DFT results

Mg₂SnSiN₄ (C2), biaxial ε∥ = +2.4%, (001) plane / PBE0@PBE / calculated band gap 3.8 eV
TiWCo4 (F-43m) / PBEsol / volume 12 Å³/atom
Ta₄CN₃ (R3̄m), pressurized to 7.5 GPa / PBEsol / lattice constant a 3.089 Å / lattice constant c 30.30 Å / density 15.48 g/cm³ / mean distance to the nearest neighbour 2.167 Å / shortest distance from N to its first shell of neighbours 2.159 Å / longest distance from N to its first shell of neighbours 2.235 Å
zinc-blende InP (F-43m), -1% biaxial strain in the (001) plane / PBE (remark: without LO-TO splitting) / top optical phonon 288 cm-1; vs experimental value: unstrained InP (zincblende, F-43m): highest zone-centre phonon 308.2 cm⁻¹ (4.2 K, quoted from earlier work)
AlLi (P6̄m2) / PET-MAD-S 1.6 (machine-learned potential) (remark: without LO-TO splitting) / top optical phonon 422 cm-1
Janus SnSSe, ε_[112̄0] = +3.6%, uniaxial / PBEsol+D3 / volume 24 Å³/atom
perovskite RbMnF₃ (Pm3̄m), biaxial ε∥ = -4.5%, (001) plane / PBEsol / mean electron mass 0.48 m_e
LaRh₃ (R3̄m), pressurized to 9 GPa / PBEsol / lattice constant a 5.190 Å / lattice constant c 25.89 Å / density 11.07 g/cm³ / mean distance to the nearest neighbour 2.691 Å / shortest distance from La to its first shell of neighbours 2.997 Å / longest distance from La to its first shell of neighbours 3.614 Å; vs experimental value: LaRh3 (R-3m) at ambient pressure: a = 5.326, c = 26.46 Å (diffraction)
Sc₂InGaO₆ (R3), ε_[0001] = -2%, uniaxial / PBEsol / hole mass (harmonic mean over directions) 1.450 m_e / energy relative to the unstrained cell 2.931 meV/atom / uniaxial stress, positive in tension -3.801 GPa
HfPbGe₂ (P4̄m2) / PBEsol / mean Fermi velocity 3.774 10⁵ m/s
TiHfNbN₃ (P3m1) / PET-OMat-S (machine-learned potential) / shear modulus (Hill average) 127.0 GPa / Young's modulus (Hill average) 328.3 GPa / elastic constant C11 414.7 GPa / elastic constant C12 158.3 GPa / elastic constant C13 212.2 GPa / elastic constant C33 385.6 GPa
SnS₂, two-dimensional crystal, uniaxial strain of +4% parallel to the shortest primitive vector / PBEsol / lowest optical phonon at the zone centre (negative if imaginary) 183.7 cm⁻¹
Cs2LiLaCl6 (P4/mmm), P4/mmm order with 33% unlike pairs / PBEsol (remark: doubtful: it includes the strain energy of another functional's geometry) / energy relative to the Fm-3m order 82.56 meV/atom
ZrHfPtSe₆ (R3) / HSE06@PBE / calculated band gap 1.1 eV
ScAl3N4 (Cm) / r²SCAN+rVV10 / calculated band gap 4.2 eV
KLaHf₂O₆ (P4/mmm) / PBEsol / volume 14 Å³/atom